DFT results

Within B3LYP, MgRb2GeTe4 in I-42m (biaxially strained by +1.6% in the (100) plane) is found to have a calculated smallest direct gap of 2.115 eV.
Within DD-r2SCANH, Ga2GeS in I-42d is found to have a calculated smallest direct gap of 1.617 eV.
Within HSE06, AlAgSe2 in P3m1 (biaxially strained by -1.5% in the (0001) plane) is found to have a calculated smallest direct gap of 1.926 eV. Experiment gives unstrained AlAgSe2 (I-42d) a band gap of 2.55 eV.
Within HSE06, LaAuO2 in R-3m is found to have a calculated smallest direct gap of 3.842 eV.
S in C2221 (biaxially strained by +1.5% in the (001) plane) was studied in rev-vdW-DF2, where its calculated smallest direct gap equals 1.850 eV.
AgNCO in P21/m (biaxially strained by +1% in the (001) plane) was studied in rVV10, where its calculated smallest direct gap equals 2.956 eV.
Be2SnZn2S5 in Imm2 was studied in HISS, where its calculated smallest direct gap equals 1.246 eV.
Within evGW0@r2SCAN, Be2AsN3 in Cmc21 is found to have a calculated smallest direct gap of 5.806 eV.
Within r2SCAN50, ZnSr2O3 in Pnma is found to have a calculated smallest direct gap of 7.564 eV.
Within HSE12s, BaSeSO6 in R3 is found to have a calculated smallest direct gap of 5.787 eV.
alpha-Li2O (uniaxial strain ∥ [001]: -1%) was studied in HSE06, where its calculated smallest direct gap equals 7.102 eV.
B2AsSb in R3m was studied in evGW0@r2SCAN, where its calculated smallest direct gap equals 2.261 eV.